Computed values

crystal, symmetry, method, result, expt.
M-type hexaferrite SrFe12O19, -, PBE0, Fe spin magnetic moment m_s 4.00 Bohr magnetons; O spin magnetic moment m_s 0.39 Bohr magnetons, -
tetragonal MnNi, "P4/mmm, tetragonal", PBE, cell length a 2.557 Å; cell parameter along the c axis 3.584 Å, "a = 2.61, c = 3.49 Å (diffraction)"